DFT results

- HfTaAg (space group P4/nmm), (101) surface, 12.8 Å film: PBEsol density of states within about 0.2 eV of the Fermi level 0.956 states/eV per atom
- Ti2Nb2CN3 (space group C2/m), (010) slab, film thickness 4.6 Å: PBEsol density of states within about 0.2 eV of the Fermi level 0.571 states/eV per atom
- MnCr2TeO8 (space group Cmmm), (100) slab, film thickness 9.5 Å: PBEsol (remark: not the ground state) density of states within about 0.2 eV of the Fermi level 0.421 states/eV per atom, spin polarisation near the Fermi level 82.01 %, largest spin moment on one atom 2.528 μB
- Fe3Ge (space group Pm-3m): EV93 density of states within about 0.2 eV of the Fermi level 0.687 states/eV per atom, mean Fermi velocity 2.769 10⁵ m/s, spin polarisation near the Fermi level -41.46 %, largest spin moment on one atom 2.215 μB [measured: ordered moment 2.2 μB (for Fe, by magnetisation measurements)]
- MgSc2Au2 (space group P4/mbm), (100) surface, 11.5 Å film: r2SCAN (remark: doubtful: the cells may differ in a second way, such as a distortion that only some of them made, so their differences needn't come from the stated change) density of states within about 0.2 eV of the Fermi level 0.704 states/eV per atom
- BaMgAu (space group P-62m), (10-10) surface, 14.0 Å film: HSE06 density of states within about 0.2 eV of the Fermi level 0.642 states/eV per atom
- EuTl3 (space group Pm-3m), (111) slab, film thickness 8.2 Å: LDA (remark: doubtful) density of states within about 0.2 eV of the Fermi level 1.160 states/eV per atom
- RhNi3Al4 (space group P4/mmm): r²SCAN+rVV10 density of states within about 0.2 eV of the Fermi level 0.359 states/eV per atom
- Zr4Ag3 (space group I4/mmm), (100) slab, film thickness 5.0 Å: PBEsol density of states within about 0.2 eV of the Fermi level 1.191 states/eV per atom
- Ni8Al (space group I4/mmm), (001) slab, film thickness 7.0 Å: optPBE-vdW density of states within about 0.2 eV of the Fermi level 1.550 states/eV per atom, spin polarisation near the Fermi level -65.43 %, largest spin moment on one atom 0.511 μB
- Ir4Rh3 (space group I4/mmm): LDA density of states within about 0.2 eV of the Fermi level 1.018 states/eV per atom
- HfPdAgAl (space group F-43m), (110) slab, film thickness 9.1 Å: r2SCAN density of states within about 0.2 eV of the Fermi level 0.528 states/eV per atom
- NiCu5 (space group P-3m1), (11-20) slab, film thickness 5.0 Å: HSE06 density of states within about 0.2 eV of the Fermi level 0.249 states/eV per atom, spin polarisation near the Fermi level -2.86 %, largest spin moment on one atom 1.060 μB
- Ta2NbSi2 (space group P4/mbm): PBEsol density of states within about 0.2 eV of the Fermi level 0.611 states/eV per atom, shear modulus (Hill average) 120.8 GPa, Young's modulus (Hill average) 305.7 GPa, elastic constant C11 371.2 GPa, elastic constant C12 143.6 GPa, elastic constant C13 155.3 GPa
- Ta3W2C5 (space group Immm), (010) surface, 8.8 Å film: r²SCAN+SOC density of states within about 0.2 eV of the Fermi level 0.343 states/eV per atom
- Pd3Cu (space group P63/mmc), (0001) slab, film thickness 6.7 Å: r2SCAN (remark: doubtful) density of states within about 0.2 eV of the Fermi level 1.354 states/eV per atom